Relaxed structures from a DFT study of interstitial Ru in Sc2O3 (Ia-3)

They can include metastable forms and reference structures, such as a clean host or a free molecule. Learned potentials proposed many of the starting structures, and made any amorphous part.

A periodic cell (O48RuSc32, charge +2), relaxed in r2SCAN with forces of up to 0.18 eV/Å left:
81
Lattice="0 0 -9.8336 0 9.8336 0 9.8336 0 0" pbc="T T T"
O 3.521 1.294 -8.901
O 6.286 3.616 -8.924
O 1.424 6.2 -8.889
O 8.399 8.534 -8.807
O 3.956 8.438 -8.557
O 8.89 1.422 -8.549
O 0.943 3.526 -8.54
O 3.634 3.997 -8.453
O 5.941 6.349 -8.533
O 1.299 8.922 -8.464
O 6.191 0.959 -8.439
O 8.536 5.939 -8.397
Sc 4.884 2.458 -7.734
Sc 0.164 7.381 -7.716
Sc 2.799 0.027 -7.383
Sc 7.717 0.164 -7.367
Sc 7.032 4.75 -7.383
Sc 2.115 4.888 -7.366
Ru 7.375 7.373 -7.374
Sc 0.032 2.458 -7.015
Sc 4.752 7.366 -7.032
O 6.214 8.809 -6.351
O 1.281 0.917 -6.297
O 8.557 3.955 -6.31
O 3.617 5.825 -6.286
O 3.973 1.389 -6.21
O 5.859 3.492 -6.2
O 0.959 6.31 -6.191
O 8.809 8.399 -6.214
O 6.35 6.213 -5.939
O 3.492 8.549 -5.861
O 8.464 1.297 -5.825
O 1.395 3.621 -5.848
Sc 0.007 0.002 -4.888
Sc 4.889 0.007 -4.911
Sc 2.455 2.102 -4.914
Sc 7.384 2.799 -4.889
Sc 0.004 4.91 -4.909
Sc 4.912 4.89 -4.91
Sc 2.458 7.014 -4.885
Sc 7.366 7.716 -4.751
O 6.298 1.281 -3.998
O 3.538 3.624 -3.985
O 8.438 6.191 -3.956
O 1.391 8.538 -3.972
O 0.929 1.379 -3.624
O 8.902 3.519 -3.622
O 3.998 6.297 -3.634
O 5.826 8.464 -3.617
O 3.625 0.93 -3.536
O 6.21 3.972 -3.526
O 1.295 5.847 -3.522
O 8.548 8.889 -3.492
Sc 4.917 2.454 -2.813
Sc 0.026 7.364 -2.801
Sc 2.102 0.001 -2.457
Sc 7.014 0.032 -2.457
Sc 2.813 4.914 -2.461
Sc 7.736 4.883 -2.457
Sc 0 2.461 -2.102
Sc 4.89 7.384 -2.115
O 8.54 0.942 -1.389
O 1.291 3.985 -1.379
O 6.201 5.86 -1.423
O 3.621 8.902 -1.395
O 5.848 1.395 -1.293
O 3.987 3.537 -1.291
O 8.924 6.285 -1.298
O 0.918 8.451 -1.282
O 6.311 8.556 -0.959
O 1.379 1.289 -0.93
O 8.451 3.633 -0.918
O 3.526 6.209 -0.943
Sc 7.385 7.031 -0.162
Sc 0.005 0.026 -0.006
Sc 4.91 0.005 -0.007
Sc 7.367 2.115 -0.027
Sc 2.459 2.812 -0.001
Sc 0.027 4.908 -0.005
Sc 4.91 4.911 -0.027
Sc 2.459 7.735 -0.033

A periodic cell (O48RuSc32, charge +4, atomic moments summing to 1.9 μB), relaxed in r2SCAN with forces of up to 0.15 eV/Å left:
81
Lattice="0 0 -9.8336 0 9.8336 0 9.8336 0 0" pbc="T T T"
O 3.524 1.302 -8.903
O 6.295 3.665 -8.925
O 1.439 6.188 -8.888
O 8.314 8.516 -8.762
O 8.877 1.417 -8.555
O 3.927 8.444 -8.559
O 0.95 3.514 -8.537
O 3.642 4.012 -8.462
O 6.01 6.546 -8.528
O 1.276 8.94 -8.469
O 6.181 0.99 -8.436
O 8.543 6.001 -8.318
Sc 4.872 2.477 -7.728
Sc 0.272 7.371 -7.719
Sc 2.791 0.052 -7.39
Sc 7.682 0.223 -7.384
Sc 7.067 4.691 -7.365
Sc 2.124 4.863 -7.359
Ru 7.375 7.373 -7.375
Sc 0.044 2.438 -7.02
Sc 4.644 7.376 -7.029
O 6.206 8.746 -6.43
O 1.273 0.902 -6.288
O 8.567 3.925 -6.313
O 3.64 5.807 -6.28
O 3.966 1.401 -6.212
O 5.873 3.497 -6.193
O 0.989 6.304 -6.189
O 8.74 8.202 -6.221
O 6.437 6.231 -5.987
O 3.478 8.561 -5.861
O 8.455 1.249 -5.824
O 1.392 3.612 -5.846
Sc 0.027 0.02 -4.855
Sc 4.857 0.031 -4.895
Sc 2.451 2.106 -4.911
Sc 7.387 2.78 -4.877
Sc 0.016 4.894 -4.901
Sc 4.896 4.858 -4.885
Sc 2.46 7.01 -4.865
Sc 7.332 7.689 -4.645
O 6.285 1.279 -4.006
O 3.536 3.626 -3.984
O 1.391 8.534 -3.971
O 8.423 6.176 -3.937
O 0.923 1.371 -3.627
O 8.903 3.51 -3.624
O 4.009 6.292 -3.631
O 5.798 8.479 -3.621
O 3.622 0.932 -3.536
O 6.213 3.964 -3.522
O 1.295 5.843 -3.524
O 8.542 8.88 -3.504
Sc 4.912 2.453 -2.809
Sc 0.041 7.358 -2.804
Sc 2.105 0.002 -2.455
Sc 7.014 0.059 -2.461
Sc 2.808 4.913 -2.461
Sc 7.737 4.857 -2.454
Sc 0.005 2.461 -2.107
Sc 4.876 7.39 -2.112
O 8.538 0.951 -1.394
O 1.294 3.983 -1.379
O 6.207 5.869 -1.412
O 3.621 8.906 -1.393
O 5.846 1.405 -1.291
O 3.992 3.545 -1.289
O 8.952 6.271 -1.294
O 0.908 8.456 -1.284
O 6.327 8.573 -0.979
O 1.38 1.289 -0.93
O 8.465 3.635 -0.909
O 3.526 6.213 -0.945
Sc 7.418 7.058 -0.271
Sc 4.891 4.895 -0.059
Sc 2.456 7.737 -0.052
Sc 4.9 0.02 -0.015
Sc 0.02 0.056 -0.032
Sc 7.363 2.133 -0.038
Sc 2.463 2.808 -0.004
Sc 0.059 4.884 -0.021

A periodic cell (O48RuSc32), relaxed in r2SCAN with forces of up to 0.18 eV/Å left:
81
Lattice="0 0 -9.8336 0 9.8336 0 9.8336 0 0" pbc="T T T"
Sc 2.477 2.833 -9.827
Sc 4.954 4.931 -9.808
Sc 9.82 4.924 -9.826
Sc 4.929 9.819 -9.822
O 8.633 8.643 -9.198
O 3.535 1.297 -8.896
O 6.324 3.633 -8.863
O 1.42 6.208 -8.921
O 8.92 1.452 -8.584
O 6.213 0.959 -8.453
O 0.935 3.529 -8.54
O 5.9 6.314 -8.463
O 3.998 8.43 -8.522
O 1.361 8.947 -8.481
O 3.64 3.996 -8.424
O 8.528 5.941 -8.434
Sc 0.114 7.421 -7.802
Sc 4.914 2.459 -7.731
Sc 7.77 0.074 -7.493
Sc 2.833 0.007 -7.373
Sc 2.083 4.908 -7.377
Ru 7.381 7.384 -7.386
Sc 6.979 4.863 -7.242
Sc 0.004 2.462 -7.017
Sc 4.814 7.323 -6.943
O 1.275 0.92 -6.325
O 8.537 3.961 -6.294
O 3.554 5.8 -6.271
O 8.857 8.444 -6.294
O 6.226 8.814 -6.321
O 3.98 1.388 -6.209
O 5.829 3.465 -6.162
O 0.919 6.318 -6.224
O 8.429 1.288 -5.881
O 1.385 3.617 -5.852
O 3.501 8.54 -5.83
O 6.097 6.103 -5.526
Sc 2.437 2.077 -4.92
Sc 7.363 2.776 -4.884
Sc 4.806 4.819 -4.856
Sc 9.823 4.926 -4.924
Sc 2.426 7.003 -4.897
Sc 4.93 9.824 -4.923
Sc 9.798 9.815 -4.938
Sc 7.314 7.63 -4.828
O 6.307 1.263 -3.973
O 8.454 6.18 -3.952
O 1.364 8.534 -4.015
O 3.425 3.564 -3.873
O 0.911 1.366 -3.665
O 3.633 0.894 -3.559
O 8.889 3.52 -3.636
O 3.914 6.291 -3.585
O 5.82 8.457 -3.611
O 6.172 3.906 -3.467
O 1.273 5.842 -3.525
O 8.534 8.871 -3.529
Sc 4.887 2.424 -2.772
Sc 0.013 7.374 -2.806
Sc 7.043 0.012 -2.458
Sc 7.707 4.899 -2.463
Sc 2.12 9.819 -2.501
Sc 2.791 4.928 -2.411
Sc 0.029 2.486 -2.139
Sc 4.902 7.373 -2.118
O 8.575 1.005 -1.446
O 1.281 4.017 -1.355
O 6.212 5.873 -1.393
O 3.643 8.906 -1.391
O 5.861 1.391 -1.278
O 8.93 6.29 -1.312
O 0.995 8.453 -1.328
O 4.005 3.548 -1.247
O 1.486 1.346 -1.034
O 6.297 8.564 -0.969
O 8.443 3.651 -0.944
O 3.555 6.213 -0.9
Sc 0.1 0.087 -0.06
Sc 7.434 7.104 -0.108
Sc 7.384 2.142 -0.029
Sc 2.495 7.746 -0.02

A periodic cell (O48RuSc32, charge +1, atomic moments summing to 1 μB), relaxed in r2SCAN with forces of up to 0.18 eV/Å left:
81
Lattice="0 0 -9.8336 0 9.8336 0 9.8336 0 0" pbc="T T T"
Sc 2.441 2.805 -9.831
Sc 0.004 4.925 -9.829
Sc 4.918 9.829 -9.831
O 3.523 1.284 -8.903
O 6.277 3.58 -8.934
O 1.412 6.206 -8.884
O 8.426 8.534 -8.819
O 5.764 6.215 -8.597
O 3.956 8.442 -8.558
O 8.905 1.421 -8.545
O 0.927 3.538 -8.538
O 3.614 3.962 -8.451
O 1.305 8.922 -8.459
O 6.206 0.938 -8.436
O 8.503 5.909 -8.43
Sc 4.891 2.439 -7.739
Sc 0.131 7.401 -7.692
Sc 2.801 0.021 -7.379
Sc 6.995 4.771 -7.403
Sc 2.113 4.894 -7.37
Ru 7.375 7.374 -7.374
Sc 7.754 0.143 -7.347
Sc 4.784 7.346 -7.057
Sc 0.025 2.476 -7.01
O 1.301 0.952 -6.298
O 8.543 3.976 -6.313
O 3.611 5.825 -6.291
O 6.246 8.839 -6.318
O 3.988 1.377 -6.211
O 5.845 3.493 -6.204
O 0.96 6.306 -6.19
O 8.986 8.534 -6.151
O 6.324 6.213 -5.93
O 3.505 8.543 -5.866
O 8.473 1.334 -5.815
O 1.393 3.631 -5.845
Sc 0.031 0.037 -4.872
Sc 2.473 2.109 -4.917
Sc 7.379 2.814 -4.897
Sc 4.917 4.907 -4.916
Sc 9.831 4.92 -4.918
Sc 2.455 7.024 -4.892
Sc 4.912 9.824 -4.92
Sc 7.421 7.742 -4.795
O 6.312 1.279 -3.994
O 3.544 3.628 -4.001
O 8.446 6.202 -3.96
O 1.415 8.552 -3.945
O 0.975 1.427 -3.6
O 8.9 3.526 -3.621
O 3.984 6.301 -3.64
O 5.851 8.449 -3.621
O 3.642 0.923 -3.538
O 6.209 3.974 -3.527
O 1.288 5.852 -3.522
O 8.564 8.902 -3.474
Sc 4.916 2.449 -2.822
Sc 0.026 7.374 -2.789
Sc 7.016 0.019 -2.454
Sc 2.798 4.898 -2.471
Sc 7.734 4.896 -2.461
Sc 2.115 0.016 -2.446
Sc 0.001 2.467 -2.093
Sc 4.89 7.375 -2.128
O 8.541 0.941 -1.388
O 1.274 3.993 -1.376
O 6.185 5.846 -1.442
O 3.628 8.896 -1.394
O 5.849 1.388 -1.294
O 3.94 3.488 -1.315
O 8.899 6.3 -1.294
O 0.932 8.447 -1.275
O 3.502 6.195 -0.971
O 6.304 8.546 -0.956
O 1.372 1.286 -0.914
O 8.438 3.635 -0.922
Sc 7.329 7.005 -0.121
Sc -0.001 0.007 0
Sc 7.372 2.099 -0.018
Sc 4.887 4.878 -0.042
Sc 2.462 7.724 -0.025

A periodic cell (O48RuSc32, charge +3, atomic moments summing to 0.9 μB), relaxed in r2SCAN:
81
Lattice="0 0 -9.8336 0 9.8336 0 9.8336 0 0" pbc="T T T"
O 3.521 1.294 -8.903
O 6.281 3.627 -8.932
O 1.426 6.199 -8.886
O 8.342 8.533 -8.779
O 3.949 8.434 -8.558
O 8.888 1.423 -8.549
O 0.945 3.525 -8.538
O 3.635 4.003 -8.457
O 5.97 6.408 -8.533
O 1.289 8.93 -8.468
O 6.191 0.968 -8.436
O 8.534 5.968 -8.337
Sc 4.876 2.459 -7.735
Sc 0.205 7.387 -7.714
Sc 2.797 0.033 -7.385
Sc 7.715 0.205 -7.361
Sc 7.034 4.709 -7.388
Sc 2.118 4.881 -7.364
Ru 7.375 7.374 -7.374
Sc 0.04 2.456 -7.014
Sc 4.71 7.36 -7.035
O 6.215 8.78 -6.412
O 1.28 0.911 -6.292
O 8.557 3.947 -6.313
O 3.627 5.817 -6.281
O 3.969 1.39 -6.211
O 5.861 3.49 -6.199
O 0.966 6.314 -6.19
O 8.781 8.341 -6.216
O 6.408 6.215 -5.97
O 3.491 8.549 -5.863
O 8.469 1.286 -5.817
O 1.395 3.621 -5.846
Sc 0.019 0.012 -4.87
Sc 4.872 0.019 -4.903
Sc 2.453 2.105 -4.913
Sc 7.385 2.795 -4.882
Sc 0.009 4.904 -4.905
Sc 4.903 4.871 -4.898
Sc 2.459 7.013 -4.876
Sc 7.362 7.713 -4.712
O 6.294 1.279 -4.003
O 3.539 3.625 -3.987
O 1.392 8.536 -3.969
O 8.434 6.191 -3.948
O 0.928 1.377 -3.625
O 8.902 3.519 -3.622
O 4.003 6.292 -3.634
O 5.818 8.468 -3.629
O 3.625 0.928 -3.538
O 6.212 3.97 -3.525
O 1.294 5.846 -3.521
O 8.549 8.886 -3.491
Sc 4.916 2.453 -2.811
Sc 0.033 7.363 -2.796
Sc 2.104 0.002 -2.454
Sc 7.015 0.041 -2.459
Sc 2.809 4.913 -2.463
Sc 7.736 4.875 -2.455
Sc 0.001 2.463 -2.104
Sc 4.884 7.386 -2.119
O 8.539 0.946 -1.391
O 1.291 3.987 -1.377
O 6.2 5.863 -1.424
O 3.621 8.903 -1.396
O 5.846 1.395 -1.293
O 3.988 3.539 -1.291
O 8.932 6.281 -1.286
O 0.913 8.455 -1.281
O 6.316 8.558 -0.968
O 1.377 1.29 -0.928
O 8.456 3.634 -0.912
O 3.525 6.211 -0.947
Sc 7.389 7.035 -0.203
Sc 0.014 0.043 -0.019
Sc 4.906 0.009 -0.011
Sc 7.365 2.118 -0.033
Sc 2.461 2.81 -0.002
Sc 0.044 4.896 -0.013
Sc 4.898 4.902 -0.044
Sc 2.457 7.735 -0.041

A periodic cell (O48RuSc32, charge +6, atomic moments summing to 1.9 μB), relaxed in r2SCAN with forces of up to 0.14 eV/Å left:
81
Lattice="0 0 -9.8336 0 9.8336 0 9.8336 0 0" pbc="T T T"
Sc 7.342 6.962 -9.827
O 6.304 3.631 -8.883
O 1.387 6.191 -8.862
O 8.392 8.466 -8.852
O 3.186 1.265 -8.806
Ru 1.204 1.192 -8.625
O 9.085 1.256 -8.593
O 1.021 3.194 -8.558
O 1.244 9.077 -8.56
O 3.63 3.963 -8.503
O 5.852 6.31 -8.543
O 3.953 8.434 -8.509
O 6.202 0.965 -8.444
O 8.558 5.783 -8.436
Sc 4.925 2.484 -7.678
Sc 9.78 7.285 -7.69
Sc 6.991 4.926 -7.367
Sc 2.155 4.917 -7.349
Sc 7.694 9.786 -7.344
Sc 2.982 9.637 -7.169
Sc 4.966 7.318 -7.003
Sc 9.651 2.644 -6.854
O 1.271 1.01 -6.626
O 3.631 5.817 -6.321
O 6.216 8.882 -6.31
O 3.97 1.319 -6.201
O 5.824 3.509 -6.204
O 8.467 4.072 -6.224
O 0.952 6.302 -6.2
O 8.908 8.441 -6.191
O 8.436 1.315 -5.88
O 1.324 3.624 -5.86
O 6.309 6.199 -5.843
O 3.62 8.455 -5.748
Sc 2.486 2.15 -4.911
Sc 7.323 2.824 -4.873
Sc 4.924 4.921 -4.904
Sc 9.821 4.959 -4.869
Sc 2.463 6.987 -4.897
Sc 7.376 7.703 -4.9
Sc 4.968 9.814 -4.869
Sc 9.772 9.809 -4.869
O 6.314 1.29 -3.976
O 3.511 3.623 -4.011
O 8.431 6.207 -3.954
O 1.399 8.562 -4.041
O 0.975 1.384 -3.634
O 8.888 3.515 -3.624
O 3.987 6.301 -3.632
O 5.881 8.43 -3.62
O 3.633 0.945 -3.527
O 6.204 3.981 -3.522
O 1.29 5.854 -3.522
O 8.563 8.915 -3.487
Sc 0.008 7.334 -2.861
Sc 4.93 2.459 -2.84
Sc 6.97 0.002 -2.495
Sc 7.707 4.924 -2.458
Sc 2.827 4.96 -2.508
Sc 2.145 9.776 -2.53
Sc 9.792 2.487 -2.139
Sc 4.926 7.364 -2.131
O 8.47 0.98 -1.451
O 4.075 3.603 -1.371
O 1.317 3.954 -1.396
O 6.214 5.872 -1.402
O 0.984 8.38 -1.358
O 3.642 8.9 -1.383
O 5.788 1.391 -1.272
O 8.918 6.333 -1.274
O 8.449 3.634 -0.93
O 3.524 6.206 -0.945
O 6.343 8.554 -0.911
O 1.272 1.238 -0.754
Sc 9.477 9.48 -0.36
Sc 2.639 2.98 -0.19
Sc 7.292 2.142 -0.055
Sc 9.815 4.956 -0.06
Sc 4.956 4.957 -0.013
Sc 2.491 7.68 -0.042
Sc 4.967 9.764 -0.016

A periodic cell (O48RuSc32, charge +5, atomic moments summing to 2.8 μB), relaxed in r2SCAN with forces of up to 0.14 eV/Å left:
81
Lattice="0 0 -9.8336 0 9.8336 0 9.8336 0 0" pbc="T T T"
Sc 9.801 0.054 -9.79
Sc 2.484 2.778 -9.812
Sc 7.276 7.076 -9.8
Sc 2.636 7.916 -9.671
Sc 9.477 4.579 -9.509
O 1.26 6.177 -9.107
O 3.516 1.303 -8.911
O 6.321 3.647 -8.941
O 8.441 8.56 -8.93
O 8.906 1.419 -8.582
O 5.783 6.32 -8.583
O 6.201 0.966 -8.459
O 0.965 3.479 -8.499
O 3.626 3.996 -8.477
O 4.068 8.531 -8.488
O 1.305 8.881 -8.46
O 8.462 5.901 -8.414
Sc 4.917 2.459 -7.725
Sc 9.776 7.42 -7.711
Sc 7.692 0.018 -7.392
Sc 6.961 4.927 -7.361
Sc 2.819 0.053 -7.346
Sc 2.137 4.867 -7.313
Sc 9.825 2.429 -6.997
Sc 4.919 7.386 -7.011
O 8.547 4.009 -6.352
O 1.28 0.949 -6.337
O 3.62 5.871 -6.326
O 6.193 8.907 -6.329
O 3.975 1.397 -6.226
O 5.866 3.524 -6.236
O 0.958 6.309 -6.223
O 8.875 8.451 -6.235
O 8.423 1.302 -5.899
O 6.305 6.216 -5.882
O 1.383 3.649 -5.816
O 3.505 8.552 -5.849
Sc 4.918 0.02 -4.953
Sc 9.812 0.05 -4.985
Sc 2.454 2.08 -4.954
Sc 7.357 2.793 -4.95
Sc 4.955 4.914 -4.986
Sc 9.757 4.904 -4.986
Sc 2.486 7.08 -4.957
Sc 7.314 7.752 -4.981
O 3.597 3.559 -4.102
O 6.297 1.292 -4.01
O 8.43 6.24 -3.978
O 1.323 8.55 -3.997
O 0.937 1.392 -3.656
O 8.896 3.542 -3.659
O 3.964 6.256 -3.652
O 5.812 8.439 -3.65
O 8.456 9.001 -3.628
O 3.618 0.917 -3.538
O 6.204 3.98 -3.549
O 1.277 5.942 -3.219
Sc 9.643 7.569 -3.015
Sc 4.955 2.415 -2.855
Sc 2.986 4.741 -2.666
Sc 2.145 0.024 -2.52
Sc 6.978 0.022 -2.487
Sc 7.681 4.879 -2.517
Sc 9.771 2.378 -2.172
Sc 4.92 7.42 -2.178
O 8.551 0.883 -1.42
O 6.192 5.895 -1.407
O 3.615 8.898 -1.356
O 5.847 1.404 -1.316
O 3.949 3.526 -1.34
O 1.247 4.176 -1.292
O 9.081 6.187 -1.273
O 1.009 8.12 -1.303
Ru 1.202 6.131 -1.229
O 1.375 1.288 -0.991
O 8.382 3.563 -0.999
O 3.193 6.205 -1.037
O 6.29 8.556 -0.972
Sc 4.949 0.053 -0.014
Sc 7.328 2.061 -0.029
Sc 4.956 4.857 -0.004

A periodic cell (O48RuSc32), relaxed in r2SCAN with forces of up to 0.34 eV/Å left:
81
Lattice="0 0 -9.8336 0 9.8336 0 9.8336 0 0" pbc="T T T"
Sc 0.02 0.026 -9.815
Sc 4.979 0.035 -9.798
Sc 7.449 2.149 -9.778
Sc 0.04 4.934 -9.825
Sc 4.916 5.028 -9.769
O 3.566 1.322 -8.898
O 6.33 3.681 -8.905
O 1.441 6.227 -8.903
O 8.474 8.555 -8.898
O 4.004 8.451 -8.594
O 8.945 1.403 -8.509
O 0.962 3.533 -8.537
O 5.921 6.349 -8.549
O 6.254 0.989 -8.395
O 3.646 4.009 -8.421
O 8.594 5.865 -8.429
O 1.314 8.916 -8.443
Sc 4.946 2.5 -7.735
Sc 0.04 7.388 -7.732
Sc 2.827 0.027 -7.408
Sc 7.762 0.006 -7.383
Sc 2.123 4.917 -7.37
Sc 7.071 4.925 -7.378
Sc 4.932 7.369 -7.072
Sc 0.036 2.473 -7.002
O 6.25 8.845 -6.396
O 1.312 0.957 -6.314
O 8.566 3.974 -6.295
O 3.644 5.852 -6.329
O 4.023 1.419 -6.24
O 5.883 3.541 -6.214
O 0.954 6.301 -6.215
O 8.945 8.466 -6.233
O 3.54 8.5 -5.995
O 6.333 6.202 -5.894
O 8.413 1.293 -5.823
O 1.442 3.621 -5.836
Sc 4.952 9.784 -5.068
Sc 4.929 4.959 -4.969
Sc 7.427 7.699 -4.966
Sc 0.012 0.007 -4.935
Sc 2.513 2.075 -4.904
Sc 7.376 2.835 -4.917
Sc 0.042 4.903 -4.914
Sc 2.468 7.062 -4.946
O 3.279 0.315 -3.984
O 8.5 6.219 -4.004
O 1.304 8.485 -4.029
O 6.129 1.385 -3.883
O 3.6 3.607 -3.907
O 3.985 6.343 -3.652
O 5.982 8.348 -3.699
O 0.917 1.433 -3.626
O 8.91 3.536 -3.621
O 6.325 4.175 -3.624
O 1.313 5.853 -3.538
O 8.58 8.912 -3.546
Sc 0.01 7.379 -2.838
Sc 5.096 2.899 -2.612
Sc 1.964 0.005 -2.474
Ru 4.635 0.607 -2.543
Sc 2.807 4.995 -2.45
Sc 7.806 4.978 -2.461
Sc 7.118 9.804 -2.429
Sc 4.982 7.411 -2.155
Sc 0.02 2.495 -2.093
O 8.599 0.963 -1.37
O 1.314 4.013 -1.389
O 6.224 5.855 -1.397
O 3.599 9.021 -1.405
O 8.931 6.327 -1.284
O 0.922 8.443 -1.289
O 5.997 1.468 -1.204
O 3.975 3.708 -1.194
O 3.554 6.32 -0.969
O 1.373 1.323 -0.905
O 8.473 3.662 -0.93
O 6.369 8.534 -0.922
Sc 2.489 2.82 -0.013
Sc 7.425 7.032 0
Sc 2.465 7.767 -0.006

A periodic cell (O48RuSc32, charge +5, atomic moments summing to 2.8 μB), relaxed in r2SCAN with forces of up to 0.17 eV/Å left:
81
Lattice="0 0 -9.8336 0 9.8336 0 9.8336 0 0" pbc="T T T"
O 3.518 1.299 -8.904
O 6.284 3.655 -8.946
O 1.423 6.191 -8.876
O 8.216 8.523 -8.722
O 8.878 1.421 -8.558
O 3.913 8.435 -8.577
O 0.95 3.516 -8.536
O 3.638 4.015 -8.467
O 6.025 6.531 -8.522
O 1.26 8.944 -8.465
O 6.173 1.003 -8.436
O 8.524 6.023 -8.216
Sc 4.853 2.474 -7.733
Sc 0.302 7.378 -7.682
Sc 2.785 0.055 -7.392
Sc 7.682 0.303 -7.37
Sc 7.067 4.611 -7.38
Sc 2.129 4.859 -7.357
Ru 7.376 7.373 -7.374
Sc 4.614 7.369 -7.067
Sc 0.062 2.442 -7.016
O 6.225 8.724 -6.532
O 1.278 0.9 -6.283
O 8.576 3.912 -6.312
O 3.656 5.803 -6.284
O 3.965 1.399 -6.213
O 5.872 3.493 -6.191
O 1.002 6.313 -6.172
O 8.725 8.217 -6.226
O 6.534 6.225 -6.026
O 3.493 8.558 -5.874
O 8.466 1.258 -5.803
O 1.399 3.616 -5.845
Sc 4.844 0.04 -4.886
Sc 2.452 2.109 -4.91
Sc 7.392 2.785 -4.86
Sc 4.886 4.843 -4.877
Sc 0.026 4.889 -4.889
Sc 2.474 7.015 -4.854
Sc 0.042 0.03 -4.84
Sc 7.371 7.681 -4.615
O 6.284 1.276 -4.015
O 3.538 3.623 -3.984
O 1.401 8.534 -3.964
O 8.435 6.172 -3.913
O 5.805 8.465 -3.658
O 0.931 1.379 -3.623
O 8.903 3.515 -3.617
O 4.014 6.283 -3.637
O 3.624 0.931 -3.537
O 6.214 3.965 -3.516
O 1.299 5.845 -3.518
O 8.557 8.876 -3.495
Sc 4.913 2.451 -2.806
Sc 0.055 7.356 -2.786
Sc 2.108 0.005 -2.453
Sc 7.016 0.063 -2.473
Sc 2.804 4.91 -2.464
Sc 7.735 4.853 -2.441
Sc 0.004 2.464 -2.109
Sc 4.861 7.392 -2.13
O 8.536 0.95 -1.399
O 1.292 3.984 -1.378
O 6.192 5.873 -1.421
O 3.617 8.904 -1.399
O 5.846 1.399 -1.298
O 3.984 3.537 -1.293
O 8.945 6.285 -1.257
O 0.902 8.465 -1.278
O 3.516 6.213 -0.952
O 6.314 8.576 -1.003
O 1.378 1.292 -0.931
O 8.466 3.637 -0.901
Sc 7.379 7.067 -0.3
Sc 7.358 2.129 -0.055
Sc 4.876 4.885 -0.073
Sc 2.443 7.733 -0.063
Sc 4.89 0.025 -0.026
Sc 0.031 0.071 -0.04
Sc 2.462 2.805 -0.005
Sc 0.072 4.875 -0.03
